First-principles data

[r²SCAN] Rb24La7WSb16O48 in Cm, monoclinic: theoretical VBM–CBM gap = 1.00 eV
[r²SCAN] TaPt2 in Cmcm, orthorhombic: average surface energy γ_avg of the Wulff particle = 2.24 J m⁻², dominant facet family's share of the equilibrium crystal shape (ECS) area = 21 %, flatness of the equilibrium crystal habit = 1.01, equilibrium crystal shape (ECS) elongation = 1.17, equilibrium morphology sphericity = 0.93, formation energy of a 5 nm nanoparticle = -0.525 eV/atom
[r²SCAN] Y3InO in Pm-3m, (100) surface (remark: on the Y2O side of (100), next to Y): kinetic barrier to dissociation of surface-bound H2 with the r2SCAN meta-GGA = 0.33 eV, kinetic barrier to dissociative adsorption of H2 gas with the r2SCAN meta-GGA = 0.007 eV, energy of dissociatively adsorbed H2 with adjacent fragments, using the r²SCAN functional = -1.96 eV, H2 dissociation TS energy (r2SCAN) = 0.01 eV
[HSE06 (on a learned potential's structures, which DFT didn't relax again where its forces were small, with any size correction from that potential's own relaxations, and in HSE06's lattice)] dicalcium ferrite in Ima2, orthorhombic: copper interstitial migration energy along the most favorable pathway (HSE06) = 0.369 eV
[r2SCAN+rVV10] K2Pb2Te3 in C2/c, (101) surface: surface energy σ = 0.30 J m⁻²
[r²SCAN] Cu13Ga2 in P-1, triclinic: mean atomic volume = 11.8 Å³/atom
[the study of adsorption in HSE06+D4 (starting from r2SCAN+rVV10's structures)] CuC2N3 in Cmcm, (110) surface: adsorption energy ΔE_H calculated with HSE06+D4 = 0.64 eV
[HSE06 with spin-orbit coupling where it matters, at 300 K] MgGa2SnN4 in I-42m, tetragonal: density of states effective mass for electrons mde with the HSE06 hybrid functional = 0.19 m₀
[r²SCAN] MnCo3 in Pmmn, orthorhombic: mean atomic volume = 11.6 Å³/atom
[GGA-PBEsol] Ni2Mn3O8 in C2/m, monoclinic: mean atomic volume = 9.4 Å³/atom
[r2SCAN+rVV10] PrCd2Sn in P4/mmm, interstitial H (remark: 4f moments left out): binding energy (BE) of one additional H atom = -0.04 eV, ΔV on adding one H atom = 2.9 Å3, change in the cell's net magnetic moment due to a single hydrogen interstitial = 0.00 μ_B
[r²SCAN] LaRh2Zn4 in P42/mnm, tetragonal: mean atomic volume = 17.0 Å³/atom
[r2SCAN+rVV10] Mg3Al2Se6 in R3, rhombohedral, neutral Mg vacancy, Mg-rich: E_f = 4.25 eV
[HSEsol] ordered MgSe0.5S0.5 in R-3m, rhombohedral: E_form = -1.52 eV/atom
[r²SCAN] HfVSi in P4/nmm, tetragonal, (111) surface plane: workfunction = 4.41 eV
[HSE] Cu2ZnSnTe3S in Cm, monoclinic: theoretical VBM–CBM gap = 0.49 eV
[r2SCAN+U] BaAg2MnV2O8 in P-3, trigonal: theoretical direct band gap = 2.56 eV
[r²SCAN] AlGeTe in R-3m, rhombohedral: ρ = 4.33 g/cm3, energy relative to competing phases = -39 meV per atom, E_coh = 3.60 eV/atom
[r²SCAN] ZrNbNi6 in Pmm2, orthorhombic: E_form = -0.33 eV/atom
[r²SCAN] elemental potassium in Im-3m, cubic, (310) surface plane: workfunction = 2.22 eV; vs experimental value: K (Im-3m): work function 2.2 eV (approximate value, photoelectric)
[r²SCAN] AuSi in Pnma, orthorhombic: ρ = 9.92 g/cm3, energy relative to competing phases = 132 meV per atom, E_coh = 3.92 eV/atom, DOS at EF = 0.43 per eV per atom
[r²SCAN] V6GaSi in Pm-3, cubic: maximum atomic magnetic moment μ_max = 0.27 μ_B, net magnetization = 0.26 T, magnitude of the spin polarization at the Fermi level = 41 %, lowest energy among non-FM spin configurations, referenced to FM = 6 meV per magnetic atom
[r²SCAN] CaNi2Zn3 in P6/mmm, hexagonal, (21-31) surface plane, no spin: surface energy σ = 1.34 J m⁻²
[r2SCAN+rVV10] Hg3Cd8TcTe12 in P1, triclinic: net spin moment = 0.00 μB per atom
[r²SCAN] Gd5Te7 in C2/m, monoclinic: mean atomic volume = 33.2 Å³/atom
[HSE] trisilver arsenate in P-43n, cubic: theoretical VBM–CBM gap = 1.32 eV; vs experimental value: band gap 1.6 eV (powder)
[r²SCAN] Ca2Al3Ge in R-3m, rhombohedral, (10-17) surface plane: surface energy σ = 0.84 J m⁻²
[the study of a defect (r2SCAN+rVV10, along one configuration coordinate)] AgGaTeS in Cc, Bi on Te's site: FWHM of the defect emission band at 300 K = 0.22 eV, Huang-Rhys factor of the defect = 6.9
[r2SCAN+rVV10] Lu2In in P63/mmc: equilibrium crystal shape (ECS) elongation = 1.06, flatness of the equilibrium crystal habit = 1, dominant facet family's share of the equilibrium crystal shape (ECS) area = 49 %, average surface energy γ_avg of the Wulff particle = 1.281 J m⁻², formation energy of a 5 nm nanoparticle = -0.164 eV/atom, equilibrium morphology sphericity = 0.94
[r²SCAN] Rb2KYF6 in P21/c: ρ = 3.47 g/cm3, energy relative to competing phases = 5 meV per atom, E_coh = 4.75 eV/atom
[r2SCAN+rVV10] inverse spinel NiFe2O4 in Imma, (110) surface: electron affinity (semilocal DFT) = 4.72 eV, ionisation energy I at the semilocal level = 5.38 eV
[r²SCAN] Mo3Ir5 in Amm2, orthorhombic, (001) surface plane: surface energy σ = 2.89 J m⁻²